DFT results

With r2SCAN meta-GGA, we obtain for Sc3 Zn1 in Pm-3m, no. 221 a volume per atom of 21.2 Å^3/atom. Calculations on α-BaZn2As2 with QSGW with the vertex yield a quasiparticle band gap from QSGW including vertex corrections of 1.06 eV and a minimum vertical gap Eg,dir at the vertex-corrected QSGW level of 1.06 eV. Experimentally, BaZn2As2 (tetragonal ThCr2Si2-type (beta), I4/mmm) has a band gap of 0.23 eV (ceramic, four-probe dc conductivity). With r2SCAN meta-GGA, we obtain for Fe1 Ga2 Se4 in I-4, no. 82 a total magnetic moment per atom of 0.00 Bohr magnetons per atom. With HSE06 hybrid DFT, we obtain for O6 Ta3 Ti1 in R-3, no. 148 a calculated E_gap of 1.27 eV. Calculations on Mg2SeS in R-3m with diffusion Monte Carlo on cohesion (with LDA's fixed nodes) yield an E_coh (DMC) of 3.69 eV atom⁻¹. With r2SCAN meta-GGA, we obtain for the (110) surface of B1 Mg2 Pt3 in P4332, no. 212 a work function Φ of 3.76 eV. Calculations on Ca17 O27 Sr9 Zn1 in R3m, no. 160 with G0W0 with spin-orbit coupling yield a calculated E_gap of 5.97 eV. Calculations on the (10-13) surface of Gd1 In1 Zn1 in P63/mmc, no. 194 with r2SCAN meta-GGA yield a work function Φ of 3.48 eV.